Simulation summary

monoclinic ordered In0.625Ga0.375As in Pm, neutral In_i center, 32-atom simulation cell, with respect to the elemental phases | HSE06 (remark: doubtful: it includes the strain energy of another functional's geometry) | formation energy E_f: 3.6 eV
tetragonal LaRhAsO in P4/nmm | r2SCAN | a: 4.112 Å | c: 8.625 Å [expt.: a = 4.123 Å]
orthorhombic ordered Ga0.5Al0.5Sb in Pmm2, Cd_Ga center (site 3 of 3), site fraction 1/6 | PBEsol | calculated largest eigenvalue gap in the neighborhood of the Fermi level: 0.333 eV | calculated HOMO-LUMO gap: 0.000 eV
monoclinic Ni2ZnSn4 in C2/m | r²SCAN+rVV10 | average DOS within approximately ±0.4 eV of the Fermi level: 0.348 states/eV per atom
A15 Ti3Pd, vanadium substitutional on titanium, site fraction 1/24 | r²SCAN+SOC | average DOS within approximately ±0.4 eV of the Fermi level: 1.202 states/eV per atom
ordered Hf0.25Zr0.25Ti0.5Se2, S_Se center (next to 2 Ti and 1 Zr) in a sheet, site fraction 1/32 | PBEsol | substitutional energy: -0.4 eV
monoclinic ordered Ga0.375Al0.625As in Cm, neutral As_Ga center (site 2 of 2), 64-atom simulation cell, with respect to the elemental phases | r²SCAN+SOC (remark: doubtful: it includes the strain energy of another functional's geometry) | formation energy E_f: 2.4 eV
cubic ScZrNi2 in Fm-3m | r2SCAN | a: 6.346 Å | density: 6.591 g/cc | ⟨d_NN⟩: 2.748 Å | smallest interatomic separation: 2.748 Å
Sc6RuP2 in P-62m, (10-10) surface, 18.5 Å film | LDA (remark: doubtful: it includes the strain energy of another functional's geometry) | surface energy per unit area: 1.1 J/m²
monoclinic Cd3Zn3Se5Te in Cm, In_Cd center (site 2 of 3), site fraction 1/9 | r2SCAN | substitutional energy: 1.2 eV
orthorhombic IrAl2(001) surface in Cmcm, 23.1 Å thick | r2SCAN | ⟨d_NN⟩: 2.485 Å | slab thickness between the outermost nuclei: 20.92 Å | smallest interatomic separation: 2.385 Å
monoclinic Bi3InS6 in Cm, I_S center (site 3 of 6), site fraction 1/18 | OFR2 | calculated largest eigenvalue gap in the neighborhood of the Fermi level: 1.043 eV | calculated HOMO-LUMO gap: 0.000 eV
tetragonal Nb4O5 in P42/nmc | PBEsol | volume: 12 A^3/atom [expt.: volume 11.83 Å³/atom (diffraction)]
trigonal Pt2Al3 in P-3m1, Zr_Al center (6-fold site), site fraction 1/18 | r²SCAN+SOC (remark: doubtful: it includes the strain energy of another functional's geometry) | substitutional energy: 1.1 eV
rhombohedral Ba8Rh3Ag in R-3m, neutral Ba_i center, 24-atom simulation cell, with respect to the elemental phases | HSE06 (remark: doubtful: it includes the strain energy of another functional's geometry) | formation energy E_f: 1.2 eV
rhombohedral vanadium aluminium carbide (V2AlC) in R3m, (11-20) facet, 5.8 Å thick | r²SCAN+D3(BJ)-ATM | work function: 4.2 eV